Q: What does r2SCAN meta-GGA give for C30H22N2 (P-1)?
A: The r2SCAN band gap without spin-orbit coupling is 2.28 eV.

Task: estimate the r2SCAN meta-GGA result for monoclinic potassium ditungstate (P2<sub>1</sub>/c).
Answer: r2SCAN band gap without spin-orbit coupling 2.87 eV

Task: estimate the r2SCAN meta-GGA result for rhombohedral Ra<sub>2</sub>NBr (R-3m).
Answer: r2SCAN band gap without spin-orbit coupling 1.11 eV

Q: What does r2SCAN meta-GGA give for Cs2Ga2As2O7 (Imm2)?
A: The r2SCAN band gap without spin-orbit coupling is 4.10 eV.

Q: What does r2SCAN meta-GGA give for orthorhombic strontium tantalum oxynitride (Ima2)?
A: The r2SCAN band gap without spin-orbit coupling is 1.27 eV.
In experiments on SrTaO2N (alloy, I4/mcm), the band gap is 2.2 eV.

Task: estimate the r2SCAN meta-GGA result for monoclinic PbGaBrCl<sub>2</sub> (P2<sub>1</sub>/m).
Answer: r2SCAN band gap without spin-orbit coupling 3.23 eV

Q: What does r2SCAN meta-GGA give for KZn2(BO3)Br2 (R32, no. 155)?
A: The r2SCAN band gap without spin-orbit coupling is 4.30 eV.
When it is measured, the optical gap is 6.01 eV (UV absorption edge).

Task: estimate the r2SCAN meta-GGA result for triclinic BiHP<sub>4</sub>O<sub>12</sub> (P-1).
Answer: r2SCAN band gap without spin-orbit coupling 5.77 eV

Task: estimate the r2SCAN meta-GGA result for monoclinic zinc phosphorus trisulfide (C2/m).
Answer: r2SCAN band gap without spin-orbit coupling 2.53 eV
In the lab, it shows a band gap of 3.4 eV.

Task: estimate the r2SCAN meta-GGA result for KNbPSe5 (C2/m).
Answer: r2SCAN band gap without spin-orbit coupling 0.65 eV

Task: estimate the r2SCAN meta-GGA result for KLiO (Cmce).
Answer: r2SCAN band gap without spin-orbit coupling 3.25 eV

Q: What does r2SCAN meta-GGA give for monoclinic La<sub>2</sub>OS<sub>2</sub> (P2<sub>1</sub>/c)?
A: The r2SCAN band gap without spin-orbit coupling is 2.74 eV.

Q: What does r2SCAN meta-GGA give for monoclinic Ca<sub>2</sub>Si<sub>5</sub>N<sub>8</sub> (P2<sub>1</sub>)?
A: The r2SCAN band gap without spin-orbit coupling is 3.77 eV.
Experimentally, Ca2Si5N8 (monoclinic, Cc) has an optical gap of 4.44 eV.

Q: What does r2SCAN meta-GGA give for C6H7N5O4S (P-1)?
A: The r2SCAN band gap without spin-orbit coupling is 3.27 eV.

Q: What does r2SCAN meta-GGA give for monoclinic Zn<sub>3</sub>PI<sub>2</sub>Br (Pm)?
A: The r2SCAN band gap without spin-orbit coupling is 2.22 eV.

Q: What does r2SCAN meta-GGA give for orthorhombic sodium dithiophosphate (Pbca)?
A: The r2SCAN band gap without spin-orbit coupling is 4.02 eV.

Q: What does r2SCAN meta-GGA give for Cs3Mg2GeBr9 (P-3m1)?
A: The r2SCAN band gap without spin-orbit coupling is 2.86 eV.

Q: What does r2SCAN meta-GGA give for monoclinic selenium (Cc)?
A: The r2SCAN band gap without spin-orbit coupling is 0.92 eV.
Measurements on Se (hexagonal, P3121) find a band gap of 1.77 eV.

Q: What does r2SCAN meta-GGA give for tetragonal Cd<sub>4</sub>Te<sub>2</sub>SeS (I-42m)?
A: The r2SCAN band gap without spin-orbit coupling is 0.98 eV.

Task: estimate the r2SCAN meta-GGA result for rhombohedral LiZn<sub>4</sub>P<sub>3</sub> (R-3m).
Answer: r2SCAN band gap without spin-orbit coupling 0.67 eV

Task: estimate the r2SCAN meta-GGA result for monoclinic sodium beryllate (P2<sub>1</sub>/c).
Answer: r2SCAN band gap without spin-orbit coupling 3.51 eV

Task: estimate the r2SCAN meta-GGA result for C13H15Cl2NO2 (P-1).
Answer: r2SCAN band gap without spin-orbit coupling 2.02 eV

Q: What does r2SCAN meta-GGA give for C14H14O7Zn (P21)?
A: The r2SCAN band gap without spin-orbit coupling is 2.93 eV.

Q: What does r2SCAN meta-GGA give for monoclinic C<sub>12</sub>H<sub>28</sub>Cd<sub>3</sub>N<sub>30</sub>O<sub>2</sub> (C2)?
A: The r2SCAN band gap without spin-orbit coupling is 3.29 eV.

Task: estimate the r2SCAN meta-GGA result for Ag2GeF6 (P21/c).
Answer: r2SCAN band gap without spin-orbit coupling 2.42 eV

Task: estimate the r2SCAN meta-GGA result for FrLuHgS3 (Cmcm).
Answer: r2SCAN band gap without spin-orbit coupling 2.35 eV

Q: What does r2SCAN meta-GGA give for tetragonal Rb<sub>2</sub>SnI<sub>2</sub>Br<sub>4</sub> (I4/m)?
A: The r2SCAN band gap without spin-orbit coupling is 1.32 eV.

Q: What does r2SCAN meta-GGA give for triclinic Ce<sub>2</sub>Te<sub>4</sub>O<sub>11</sub>Cl<sub>2</sub> (P-1)?
A: The r2SCAN band gap without spin-orbit coupling is 1.59 eV.

Task: estimate the r2SCAN meta-GGA result for trigonal RbTiIO<sub>6</sub> (P312).
Answer: r2SCAN band gap without spin-orbit coupling 2.56 eV

Task: estimate the r2SCAN meta-GGA result for LiNiPaSe3 (P21/m).
Answer: r2SCAN band gap without spin-orbit coupling 0.39 eV

Task: estimate the r2SCAN meta-GGA result for orthorhombic CsNaGeF<sub>6</sub> (Pbcm).
Answer: r2SCAN band gap without spin-orbit coupling 7.04 eV

Q: What does r2SCAN meta-GGA give for monoclinic Rb<sub>3</sub>AlSe<sub>3</sub> (C2/m)?
A: The r2SCAN band gap without spin-orbit coupling is 2.85 eV.